First-principles data

Compound, Space group, Case, Method, Remark, Volume per atom [Å^3/atom], measured
hcp cobalt, P6_3/mmc, "(0001) biaxial strain, ε = +1.6%", MEAM (force field), -, 11.3, unstrained Co (P63/mmc): volume = 11.08 Å³/atom (diffraction)
trigonal Al2NP, P3m1, "(10-10) biaxial strain, ε = -0.75%", DFT (r2SCAN), -, 14.8, -
cubic Os2RbSe6, Fd-3m, -, DFT (PBEsol), -, 26.7, -
trigonal ordered Cd0.75Hg0.25S, P3m1, -, Stillinger-Weber (force field), -, 24.9, -
orthorhombic HgCd4Se2Te3, Imm2, "(100) biaxial strain, ε = -1%", PET-OMat-S+D3(BJ) (machine-learned potential), -, 32.0, -
L12 Pt3Sc, Pm-3m, -, DFT (PBEsol), -, 15.4, volume = 15.50 Å³/atom (diffraction)
Sn4GeSeTe4, R3m, at 3 GPa, PET-OMat-S (machine-learned potential), -, 28.8, -
AgAlPt3O8, R3m, -, MACE-MPA-0+D3(BJ) (machine-learned potential), -, 11.8, -
cubic CoCs3F6, Fm-3m, -, SevenNet-l3i5+D3(BJ) (machine-learned potential), not the ground state, 20.2, -
orthorhombic CuPdCoFe, Pmmm, "(001) biaxial strain, ε = +1.5%", PET-OMat-S (machine-learned potential), -, 12.8, -
trigonal Te, P3221, +3.6% uniaxial strain along [0001], DFT (LDA), -, 31.5, unstrained Te (P3121): volume = 33.94 Å³/atom (diffraction)
monoclinic Ga3PAs2, Cm, -, GFN1-xTB (tight binding), -, 23.5, -
orthorhombic CuSrOS, Pmmm, -, MACE-MPA-0 (machine-learned potential), -, 18.5, -
MnP-type palladium monosilicide, Pnma, "(010) biaxial strain, ε = +3%", DFT (PBEsol), -, 14.6, unstrained PdSi (Pnma): volume = 14.51 Å³/atom (diffraction)
monoclinic TiSi2O6, C2, -, DFT (PBE), -, 15.4, -
tetragonal Al6WTi, P4/mmm, -, EAM (force field), doubtful: it relaxed to a cell whose proportions differ from the given one's by over 8%, 16.8, -
zinc blende ZnS, F-43m, -, DFT (LDA), -, 18.7, volume = 19.09 Å³/atom (diffraction)
hcp Tc, P63/mmc, at 10 GPa, DFT (PBEsol), -, 13.6, Tc (P63/mmc) at ambient pressure: volume = 14.30 Å³/atom (diffraction)
orthorhombic ordered Ge0.5Si0.5O2, C222_1, "(010) biaxial strain, ε = +0.5%", MACE-MPA-0 (machine-learned potential), -, 15.8, -
tetragonal SnTiSr2O6, P4/mmm, -, DFT (PBE), -, 13.1, -
tetragonal Ag2SrSi2, I4/mmm, "(001) biaxial strain, ε = +3%", PBE+D3, -, 20.6, unstrained Ag2SrSi2 (I4/mmm): volume = 20.11 Å³/atom (diffraction)
wurtzite mercury telluride, -, -, CHGNet 0.3.0 (machine-learned potential), -, 36.9, HgTe (F-43m): volume = 34.01 Å³/atom (diffraction)
LuCoNiO4, R3m, -, PET-OMat-S (machine-learned potential), -, 12.0, -
monoclinic zirconium silicate, P2_1/m, -, DFT (PBEsol), -, 10.7, ZrSiO4 (I41/amd): volume = 10.95 Å³/atom (diffraction)